Simulation summary

Calculations on a neutral vacancy on the germanium sublattice in tetragonal PdNiGe (#129) (24-atom cell, μi = μi(pure element)) with DFT (PBEsol) yield an energy of formation of 2.74 eV.

With revPBE, we obtain for rhombohedral In2ScGaO6 (#146) a theoretical electronic band gap of 2.33 eV.

With WC, we obtain for rhombohedral ordered ZnSe0.2Te0.8 (#160) an electron effective mass of 0.09 m₀.

Calculations on the (001) surface of Ba2BiSb2 (Immm) (10.0 Å film) with MACE-MPA-0 (machine-learned potential) yield a surface energy of 0.52 J/m².

Calculations on orthorhombic AlP (#44) (-1% biaxial strain in the (110) plane) with DFT (r2SCAN) yield a theoretical largest eigenvalue gap in the neighborhood of the Fermi level of 1.783 eV and a theoretical energy of the lowest unoccupied state relative to the highest occupied state of 1.783 eV. Measurements on unstrained AlP (F-43m) find a band gap of 2.5 eV (0 K).

Calculations on orthorhombic Sn2SiGeO8 (#44) with MACE-MPA-0 (machine-learned potential) yield a bulk modulus B of 191 GPa.

With hybrid DFT (HSE06), we obtain for cubic Cs2NbSbO6 (#225) (remark: doubtful: it includes the strain energy of another functional's geometry) a mixing enthalpy with respect to Pm-3m CsSbO3 and Pm-3m CsNbO3 of -39.09 meV/atom.

Calculations on a neutral lutetium antisite on the tantalum site (site 1 of 2) in monoclinic LuScTa2O8 (#3) (24-atom cell, μi = μi(pure element)) with DFT (PBEsol) yield an energy of formation of 3.88 eV.

Calculations on rocksalt HfN with DFT (r2SCAN) yield an electronic density of states near the Fermi level (within about 0.4 eV) of 0.297 states/eV per atom, a VRH shear modulus G of 169.0 GPa, a Young's modulus (Voigt–Reuss–Hill average) of 425.1 GPa, a c11 of 627.0 GPa, a c12 of 124.8 GPa and a c44 of 129.0 GPa. Experiment gives it a shear modulus of 141 GPa (isotropic average), a Young's modulus of 464 GPa (NaCl type), a C11 of 679 GPa (295 K, neutron scattering), a C12 of 119 GPa (rock salt) and a C44 of 150 GPa (rock salt).

With PET-OMAD-S (machine-learned potential), we obtain for rhombohedral ordered Hf0.5Zr0.5C(10-10) surface (#166) (5.7 Å thin film) a surface energy of 3.74 J/m².

With DFT (r2SCAN), we obtain for orthorhombic WP(001) surface (6.2 Å thin film) a surface energy of 2.34 J/m².

With HSE06@PBE, we obtain for monoclinic Pb2P2S7(001) surface (#5) (14.6 Å thin film) a theoretical direct gap Eg,dir of 2.786 eV.